{"compound": "SnF2", "space_group": "P41212", "system": "-0.8% uniaxial strain along [100]", "method": "DFT-PBE", "softest optical mode frequency at q = 0 (negative if unstable) [cm⁻¹]": 31.20}
{"compound": "HfSi3C4", "space_group": "No. 156", "system": "P = 3 GPa", "method": "DFT-HSE06", "calculated E_gap [eV]": 1.58}
{"compound": "KNaVF6", "space_group": "F-43m", "method": "DFT-PBEsol", "formation energy from the elements [eV per atom]": -2.91}
{"compound": "YRe2SiC", "space_group": "Cmcm", "system": "+2% biaxial strain in the (001) plane, other dimensions held", "method": "DFT-PBE", "remark": "doubtful", "strain-induced change in total energy [meV per atom]": 16.09}
{"compound": "ordered Hf0.5Ti0.5N", "space_group": "No. 187", "method": "DFT-r2SCAN", "density of states within about 0.2 eV of the Fermi energy [states/eV per atom]": 0.277}
{"compound": "Nb2S5", "space_group": "P2/m", "system": "at 4 GPa", "method": "PET-OMat-S (machine-learned potential)", "relative enthalpy ΔH vs. the I4/mmm polymorph [meV per atom]": -384.9}
{"compound": "CuCo2GaO4", "space_group": "No. 12", "method": "DFT-PBE", "density of states within about 0.2 eV of the Fermi energy [states/eV per atom]": 0.256}
{"compound": "NiAgIn2", "space_group": "No. 12", "method": "DFT (LDA)", "remark": "doubtful: it includes the strain energy of another functional's geometry", "formation energy from the elements [eV per atom]": -0.10}
{"compound": "O3-NaCoO2", "space_group": "R-3m", "system": "at 15 GPa", "method": "revPBE", "harmonic average of the effective mass of holes over crystal directions [m₀]": 3.671}
{"compound": "PbZrO2Se", "space_group": "No. 123", "system": "P = 5 GPa", "method": "DFT (LDA)", "volume per atom [Å3/atom]": 17.3}
{"compound": "ordered Ga0.5Al0.5N", "space_group": "No. 12", "system": "at the lattice parameters of ScAlN2", "method": "DFT-r2SCAN", "softest optical mode frequency at q = 0 (negative if unstable) [cm⁻¹]": 112.6, "average high-frequency dielectric constant": 6.701, "orientationally averaged refractive index in the long-wavelength limit": 2.589, "expt.": "Ga0.5Al0.5N (alloy, P63mc): electronic permittivity = 4.4 (film, in the basal plane, infrared ellipsometry)"}
{"compound": "InS", "space_group": "No. 58", "method": "GW (G0W0 from PBE)", "calculated E_gap [eV]": 2.30, "expt.": "band gap = 1.9 eV (single crystal, 300 K, optical measurements)"}
{"compound": "HfMoCN", "space_group": "No. 156", "method": "MACE-MPA-0 (machine-learned potential)", "remark": "doubtful: it relaxed to a cell whose proportions differ from the given one's by over 8%", "volume per atom [Å3/atom]": 11.0}
{"compound": "ErMn8Si3", "space_group": "C2/c", "method": "DFT-PBE", "formation energy from the elements [eV per atom]": -0.32}
{"compound": "Ti6AlSiC4", "space_group": "No. 187", "method": "DFT-PBE", "density of states within about 0.4 eV of the Fermi energy [states/eV per atom]": 0.322}
{"compound": "VMo2CrN4", "space_group": "P-6m2", "method": "DFT-PBE", "density of states within about 0.2 eV of the Fermi energy [states/eV per atom]": 0.466}